BaCuBiS3 (barium copper bismuth sulfide) (space group P2_1/m) (uniaxial [010] strain of +0.75%) was studied in GW (G₀W₀@r2SCAN), where its calculated minimum direct band gap equals 1.458 eV. 4H-ZnS (space group P63mc) (-1% uniaxial strain along [0001]) was studied in HSE06@PBE, where its calculated minimum direct band gap equals 3.470 eV. Measurements on unstrained ZnS (4H, P63mc) find a band gap of 3.85 eV. C10H10Br4N2Pt (space group C2/m) (strained +1.5% in shear between [001] and [010]) was studied in HSE06+D3, where its calculated minimum direct band gap equals 1.779 eV, its E_strained − E_unstrained equals -0.053 meV per atom and its shear stress τ equals 0.028 GPa. CF5NS2 (space group P-1) (+2% biaxial strain in the (100) plane, other dimensions held) was studied in HSE06+D3, where its calculated minimum direct band gap equals 4.831 eV. Within HSE06+D3, C28H16N2 (space group C2/c) is found to have a calculated minimum direct band gap of 2.249 eV. Within hybrid DFT (HSE06), MgZrTe2 (magnesium zirconium telluride) (space group P6_3/mmc) (at 1 GPa) is found to have a calculated minimum direct band gap of 0.703 eV and a directional harmonic mean hole mass ⟨1/m_h*⟩⁻¹ of 0.634 m₀. Within GW (G₀W₀@r2SCAN), C4H5NO3 (space group P2_12_12_1) (at 4 GPa) is found to have a calculated minimum direct band gap of 7.062 eV. Cs2SeCl2Br4 (space group I4/mmm) was studied in DFT (PBEsol), where its calculated minimum direct band gap equals 2.114 eV. K2Se5 (potassium selenide) (space group C2/m) was studied in WC, where its calculated minimum direct band gap equals 1.063 eV. CsRb2Ag3As2 (cesium rubidium silver arsenide) (space group R-3m) (biaxial ε_∥ = -1.5%, (0001) plane) was studied in TASK, where its calculated minimum direct band gap equals 2.167 eV. Within DSH, tetragonal scheelite BiVO4 is found to have a calculated minimum direct band gap of 4.120 eV. Ag2HgGeSOTe2 (space group P1) was studied in hybrid DFT (HSE06), where its calculated minimum direct band gap equals 0.309 eV. Within sX-LDA, AlSbSiS (space group P3m1) is found to have a calculated minimum direct band gap of 1.042 eV. Ga2Te5 (gallium telluride) (space group Cmc2_1) (under uniaxial strain of +1.6% in the [100] direction, other dimensions fixed) was studied in evGW@r2SCAN, where its calculated minimum direct band gap equals 1.543 eV. As measured, Ga2Te5 (I4/m) has a smallest direct gap of 1.36 eV (film, optical absorption corrected for scattering). Within evGW0@PBEsol, BaAl2Hf2O8 (space group P-3) (on the lattice of BaAl2Ti2O8) is found to have a calculated minimum direct band gap of 6.610 eV. Within hybrid DFT (HSE06), SrZnO2 (strontium zinc oxide) (space group R-3m) (biaxial ε_∥ = -2%, (10-10) plane) is found to have a calculated minimum direct band gap of 4.476 eV, a directional harmonic mean hole mass ⟨1/m_h*⟩⁻¹ of 1.320 m₀, an E_strained − E_unstrained of 7.253 meV per atom and an average in-plane normal stress (+ tensile, − compressive) of -2.915 GPa. In the lab, SrZnO2 (Pnma) shows a band gap of 3.95 eV (nanostructure, optical absorption edge).